Calculated properties

- AlRhCl₆, cobalt-on-rhodium substitution in a sheet, 1-in-4 replacement: r²SCAN+rVV10 (remark: doubtful: it includes the strain energy of another functional's geometry) substitution energy 0.01 eV
- CuK₃C₄N₄ (R3c, No. 161), silicon-on-carbon substitution (2-fold site), 1-in-8 replacement: DFT-HSE06 theoretical largest energy gap near the Fermi level 4.658 eV, theoretical E_gap (HOMO-LUMO) 4.658 eV
- KAgReBrCl5 (P1): r²SCANh largest local spin magnetic moment μ_spin 2.572 Bohr magnetons
- RbSmSe2 (R-3m), (11-20) surface, 4.3 Å film: r²SCAN+SOC (remark: doubtful: it includes the strain energy of another functional's geometry) surface energy γ 0.42 J/m2
- Pd₂CoSc₃ (P4/mmm, No. 123), nickel-on-cobalt substitution, 1-in-4 replacement: MACE-MPA-0 (machine-learned potential) substitution energy -0.24 eV
- AlZn₄Cu₃Y₂ (P-4m2, No. 115): DFT-HSE06 electronic density of states near the Fermi level (within about 0.4 eV) 0.435 states/eV per atom
- Sn₅Cd₄GeO₁₆ (P-1, No. 2): optB88-vdW theoretical largest energy gap near the Fermi level 0.967 eV, theoretical E_gap (HOMO-LUMO) 0.967 eV
- SiBiTe₃ (P-31m, No. 162), 2D sheet, 2 ML: HSE06+D3 valence band maximum below the vacuum level 5.47 eV
- K2HgCl4 (C2/m): DFT-PBEsol V/N 28.5 Å3/atom [experiment: K2HgCl4 (Pnma): volume 30.60 Å³/atom (diffraction)]
- InCuBa₃(010) surface (C2/m, No. 12), thickness t = 8.6 Å: DFT-r2SCAN electronic density of states near the Fermi level (within about 0.2 eV) 1.021 states/eV per atom
- Al₂Ru₃Nb (P4/mmm, No. 123): r²SCAN+SOC electronic density of states near the Fermi level (within about 0.4 eV) 0.418 states/eV per atom
- Cu₃AsS₄ (P-43m, No. 215): vdW-DF-cx electronic density of states near the Fermi level (within about 0.4 eV) 0.372 states/eV per atom
- YB₂C₂ (P4/mbm, No. 127), neutral boron interstitial, 40 atoms per supercell: DFT-PBEsol electronic density of states near the Fermi level (within about 0.4 eV) 0.148 states/eV per atom
- rhombohedral elemental bismuth (R-3m, No. 166): DFT-r2SCAN theoretical VBM–CBM gap 0.00 eV [experiment: smallest direct gap 0.01 eV (0 K, L-point gap of a semimetal, indirect band overlap)]
- cadmium monoxide (CdO) (P6₃/m, No. 176), (0001) facet, thickness t = 3.7 Å: DFT-HSE06 theoretical Eg^dir 3.065 eV [experiment: bulk CdO (Fm-3m): smallest direct gap 2.3 eV (approximate)]
- L12 AuCu3 (Pm-3m), Al substituting for Cu, 1 in 24: DFT-PBEsol (remark: doubtful) electronic density of states near the Fermi level (within about 0.4 eV) 0.305 states/eV per atom
- Zr₄Hf₄C₄N (C2/m, No. 12): PET-MAD-S 1.6 (machine-learned potential) incompressibility 140 GPa
- CrLa₃O (Pm-3m, No. 221): DFT-HSE06 net spin moment 0.82 μ_B/atom
- CoIrHfSc (F-43m, No. 216): DFT-PBEsol electronic density of states near the Fermi level (within about 0.4 eV) 0.615 states/eV per atom, DOS spin polarization near EF 6.35 %, largest local spin magnetic moment μ_spin 0.974 Bohr magnetons
- MoCoAs₂(10-10) surface (P6₃/mmc, No. 194), thickness t = 14.8 Å: r²SCAN+rVV10 electronic density of states near the Fermi level (within about 0.2 eV) 0.616 states/eV per atom
- Mg8AuAl2 (Immm), (001) surface, 7.1 Å film: DFT-HSE06 theoretical VBM–CBM gap 0.00 eV
- TiCdInCl₆(11-20) surface (P312, No. 149), thickness t = 9.9 Å: PET-OMat-S (machine-learned potential) surface energy γ 0.12 J/m2
- InAl2P3 (Cc): DFT-PBEsol orientationally averaged effective hole mass (harmonic average) 0.298 m_e, isotropic shear modulus μ (Hill approximation) 40.91 GPa, VRH Young's modulus 104.8 GPa, VRH Poisson's ratio 0.281, Vickers hardness (empirical model) 6.177 GPa, polycrystalline P-wave velocity 6.380 km s⁻¹
- Pt3AuZn2 (P4/mmm), (110) surface, 6.0 Å film: DFT-HSE06 (remark: doubtful) electronic density of states near the Fermi level (within about 0.2 eV) 0.281 states/eV per atom
- Ag4Cu3Al (R3m), (11-20) surface, 5.6 Å film: EAM (force field) surface energy γ 1.24 J/m2
- Mg₂KRbSb₂ (P4mm, No. 99): PBEsol0 theoretical VBM–CBM gap 2.40 eV
- V2Pd3 (I4/mmm), (110) surface, 7.6 Å film: DFT-PBEsol surface energy γ 2.38 J/m2
- Mo₃W₂Nb₂(001) surface (C2/m, No. 12), thickness t = 7.0 Å: DFT-HSE06 theoretical VBM–CBM gap 0.00 eV
- FeMo₄Nb₅(101) surface (P4/mmm, No. 123), thickness t = 9.3 Å: DFT-r2SCAN (remark: doubtful: it includes the strain energy of another functional's geometry) surface energy γ 3.16 J/m2
- RuFe₅Ti₃Si₂Ge (Cm, No. 8): DFT-r2SCAN (remark: doubtful) CBM effective mass 2.24 m_e
- Au₅Ba₄Ge₃ (Cm, No. 8), neutral vacancy on the barium sublattice (next to 6 Au, 1 Ba and 6 Ge), 36-atom supercell, referenced to the pure elements: TM (remark: doubtful: it includes the strain energy of another functional's geometry) E_form 3.26 eV
- CuNiSr₂(10-10) surface (P6₃/mmc, No. 194), thickness t = 3.6 Å: r²SCAN+rVV10 theoretical VBM–CBM gap 0.00 eV